We ran rev-vdW-DF2 on Rh₅Ge₂Si (100) [Pbam] (d_slab = 5.4 Å) and found that its workfunction is 4.78 eV.

When the (11-20) surface of Li2Nb2Se3S [P3m1] (3.4 Å film) is calculated with r2SCAN+D3(BJ)-ATM, the surface energy γ is 1.17 J/m2.

When cupric molybdate [Cmcm] is calculated with r2SCAN+rVV10, the formation energy per atom is -1.63 eV per atom. Experimentally, CuMoO4 (P-1) has a formation enthalpy of -225 kcal/mol (298 K).

We ran PBEsol on a neutral Pd-on-Ni antisite (site 2 of 2) in PdNi3B2 [Fmm2] (36-atom cell, from the pure elements) and found that its formation energy E_f is 0.66 eV.

When the (001) surface of LaCo4B4 [P42/n] (7.5 Å film) is calculated with r2SCAN, the workfunction is 3.67 eV.

We ran LDA on W5Mo7 [P2/m] and found that its average DOS within approximately ±0.4 eV of the Fermi level is 0.596 states/eV per atom.

When Nb₂V₃Tl [Amm2] is calculated with PET-OMat-S (machine-learned potential), the transverse elastic wave velocity in the polycrystal is 2.179 km s⁻¹ and the Debye temperature (elastic) is 285.8 K.

When Eu₂Ti₂O₅ [P4/mmm] is calculated with HSE06, the computed band gap is 0.00 eV.

When a (010) slab of PdNi₂P (≈8-Å-thick layer with the outermost Pd substituted by Rh, indices in the ordered crystal's lattice basis) is calculated with HSE06, the computed band gap is 0.00 eV.

We ran HISS+SOC on a neutral Se vacancy (VSe) (6-fold site) in Cs₂ZrSe₃ [Cmcm] (calculated in a cell of 24 atoms) and found that its computed maximum gap around the Fermi energy is 2.308 eV and its computed energy gap between occupied and unoccupied states is 0.909 eV.

We ran LDA on Cu₃Sn (111) [Pm-3m] (d_slab = 8.8 Å) (remark: doubtful: it includes the strain energy of another functional's geometry) and found that its surface energy γ is 1.05 J/m2.

We ran MACE-MPA-0 (machine-learned potential) on Rb4K2AsBi [P3m1] and found that its formation energy per atom is -0.29 eV per atom.

When TaRh2Zn [I4/mmm] is calculated with BLYP (remark: doubtful: it includes the strain energy of another functional's geometry), the formation energy per atom is -0.51 eV per atom.

We ran PBEsol on ErIr₂Si₂ [I4/mmm] and found that its average DOS within approximately ±0.2 eV of the Fermi level is 1.120 states/eV per atom, its spin polarization near E_F is -75.06 % and its highest spin magnetic moment among all atomic sites is 2.548 μB. In experiments on it, the ordered moment is 8.76 μB (for Er, neutron diffraction and Mössbauer study).

We ran PBEsol on a (100)-oriented surface of sodium chromate(VI) [I-42m] (d_slab = 5.5 Å) and found that its surface energy γ is 0.23 J/m2.

We ran HSE06 on Sc₅Ru₄Rh (101) [P4/mmm] (d_slab = 9.3 Å) (remark: doubtful: it includes the strain energy of another functional's geometry) and found that its surface energy γ is 2.37 J/m2.

When CaCoNi₂Ga₄ (11-20) [R-3m] (d_slab = 6.0 Å) is calculated with HSE12s, the workfunction is 4.20 eV.

When Ta₅Ru (110) [C2/m] (d_slab = 9.2 Å) is calculated with r2SCAN, the average nearest-neighbor distance is 2.655 angstrom, the extent of the slab's atomic coordinates along the surface normal is 7.924 angstrom and the shortest interatomic distance is 2.545 angstrom.

When a neutral Ru vacancy (VRu) (14-fold site) in Ru₅Si₃ [P6₃/mcm] (calculated in a cell of 32 atoms) is calculated with r2SCAN, the average displacement of first-nearest-neighbor atoms away from the defect site is -0.059 angstrom and the maximum change in position of a host atom is 0.111 angstrom.

We ran r2SCAN on Hg substituting for Al (HgAl) in Ti₃ZnAl [C2/c] (on 1 of 6 sublattice sites) and found that its cell length a is 3.967 angstrom, its b is 20.48 angstrom, its c-axis lattice parameter is 3.968 angstrom, its avg. dopant–NN distance (12 neighbors) is 2.874 angstrom and its change in average atomic volume is 0.992 %.

When L21 MnCu₂Al (110) (d_slab = 4.1 Å) is calculated with LDA, the workfunction is 4.67 eV.

When a neutral Ge vacancy (VGe) in Zr₃Nb₂Ge₃ [P6₃/mcm] (calculated in a cell of 32 atoms) is calculated with HSE12, the average DOS within approximately ±0.4 eV of the Fermi level is 0.417 states/eV per atom.

When Nb₂Ti₃C₅ (100) [C2/m] (d_slab = 17.8 Å) is calculated with LDA (remark: doubtful: it includes the strain energy of another functional's geometry), the surface energy γ is 4.07 J/m2.

When Zr substituting for Sc (ZrSc) (site 2 of 3) in Sc₃Se₂ [Pnma] (on 1 of 24 sublattice sites) is calculated with r2SCAN, the substitution energy E_sub is 0.41 eV.

We ran PET-OMat-S (machine-learned potential) on MgInBi [Pnma] and found that its volume is 29.5 A^3/atom.

We ran PBEsol on Y₂Sc₂Ag₃Hg₅ [P1] and found that its formation energy per atom is -0.38 eV per atom.

When a neutral vanadium vacancy (Vac_V) (site 2 of 2) in V₄GeSiN₂ [P-6m2] (calculated in a cell of 32 atoms) is calculated with r2SCAN, the average DOS within approximately ±0.4 eV of the Fermi level is 0.679 states/eV per atom.

We ran PBEsol on PdNi₂Zn₃ (110) [P4/mmm] (d_slab = 7.8 Å) and found that its workfunction is 4.62 eV.

We ran PBEsol on Zr₂Fe₈Si₃Ge [Amm2] and found that its net spin moment is 0.46 μB/atom.

When Mg₄In₅Ga (001) [P-1] (d_slab = 13.5 Å) is calculated with LDA (remark: doubtful), the average DOS within approximately ±0.2 eV of the Fermi level is 0.381 states/eV per atom.

We ran PET-OMat-S+D3(BJ) (machine-learned potential) on a neutral Se vacancy (VSe) (next to 1 Cd, 1 Hg and 2 Zn) in Cd₃HgZn₂Se₆ [Cm] (relative to the pure elements, supercell of 36 atoms) and found that its formation energy E_f is 1.75 eV.

When a 2D sheet of MgZnBi [C2/m] (number of layers: 3) is calculated with vdW-DF3-opt2, the workfunction is 4.27 eV.